First-principles data

MgMnTi2O6 (space group R3) was studied in r2SCAN+U, where its net magnetization equals 0.0 μ_B/atom.

Sr2CoWO6 (space group P21/c) was studied in r2SCAN+U, where its E_form equals -2.6 eV atom⁻¹.

magnesium tellurite (space group P-31m) was studied in PBE, where its net magnetization equals 0.0 μ_B/atom.

HfOClF (space group P42/mmc) was studied in r2SCAN, where its E_form equals -3.1 eV atom⁻¹.

KHgScO3 (space group P-1) was studied in HSE06, where its calculated lowest direct bandgap equals 3.87 eV.

Within PBE, KCuMn3Se4 (space group Cmme) is found to have a density of 4.16 g/cc, an energy above the convex hull of competing phases of -30 meV atom⁻¹ and a cohesive energy per atom of 3.58 eV atom⁻¹.

Cr2RuO6 (space group P42/mnm) was studied in r2SCAN+U, where its density equals 5.58 g/cc, its energy above the convex hull of competing phases equals -11 meV atom⁻¹ and its DOS(E_F) equals 0.16 per eV per atom.

Within r2SCAN+U, BaNiO2 (space group Pmmm) is found to have a density of 6.15 g/cc and an energy above the convex hull of competing phases of 176 meV atom⁻¹.

Within PBE, K2NaAuTe2 (space group Ibam) is found to have a bulk elastic modulus of 14 GPa.

Within r2SCAN, KB2PO6 (space group P21) is found to have a net magnetization of 0.0 μ_B/atom.

Within HSE06, disodium metasilicate (space group Cmc21) is found to have a calculated E_g of 5.8 eV.

YRu3Si2 (space group P6/mmm) was studied in r2SCAN (remark: the magnetic order is undecided), where its net magnetization equals 0.2 μ_B/atom.

Within PBE, NaAlTe2 (space group I4/mcm) is found to have a density of 4.27 g/cc and a cohesive energy per atom of 3.01 eV atom⁻¹.

Within r2SCAN, EuMgF4 (space group Cmcm) is found to have an E_form of -3.9 eV atom⁻¹.

Within r2SCAN+U, CaMnSi2O6 (space group C2/c) is found to have an atomic volume of 12 Å^3/atom. When it is measured, the volume is 11.65 Å³/atom (diffraction).

Within r2SCAN+D4, Hg(CN)2 (space group I-42d) is found to have an atomic volume of 20 Å^3/atom. When it is measured, the volume is 20.90 Å³/atom (diffraction).

Ca2LaCu6 (space group P6/mmm) was studied in r2SCAN, where its E_form equals -0.1 eV atom⁻¹.

SrTc2O8 (space group I4/m) was studied in PBE, where its net magnetization equals 0.0 μ_B/atom.

Within r2SCAN, SrTi2O2F4 (space group I4/mmm) is found to have an E_form of -3.7 eV atom⁻¹.

Within r2SCAN, Ca3MgPb2 (space group I-42d) is found to have an E_form of -0.6 eV atom⁻¹.

Within evGW0 from r2SCAN, monolithium phosphate (space group Pna21) is found to have a minimum direct band gap (evGW0) of 10.18 eV.

Cs3Zn2F7 (space group I4/mmm) was studied in r2SCAN+rVV10, where its E_form equals -2.9 eV atom⁻¹.

Na3Cr4O8 (space group R3m) was studied in PBE, where its E_form equals -1.9 eV atom⁻¹.

Within r2SCAN, LiEu2NiN2 (space group Pmmm) is found to have a calculated E_g of 0.0 eV.

Within r2SCAN, NiB7P9 (space group P3m1) (remark: the magnetic order is undecided) is found to have a net magnetization of 0.0 μ_B/atom.

Sr2MnFeO6 (space group Fm-3m) was studied in r2SCAN, where its E_form equals -2.4 eV atom⁻¹.

Ti5V2B12 (space group Immm) was studied in r2SCAN, where its E_form equals -1.1 eV atom⁻¹.

K3WN3 (space group Cmcm) was studied in HSE06, where its calculated E_g equals 2.5 eV.

MnVF6 (space group R-3) was studied in r2SCAN+U, where its density equals 3.47 g/cc.

double perovskite Ba2ScNbO6 was studied in r2SCANh, where its E_form equals -3.4 eV atom⁻¹.

Within r2SCAN, TlFe2Se2 (space group I4/mmm) is found to have a net magnetization of 1.4 μ_B/atom.

Within a learned potential, which relaxed it where DFT didn't, RbTlPbS2 (space group P21/m) is found to have a MLIP-relaxed volume of 30.05 Å^3/atom, a MLIP formation energy of the MLIP-relaxed structure of -0.718 eV atom⁻¹ and a ΔE_hull from MLFF-only structural relaxation of -20 meV atom⁻¹.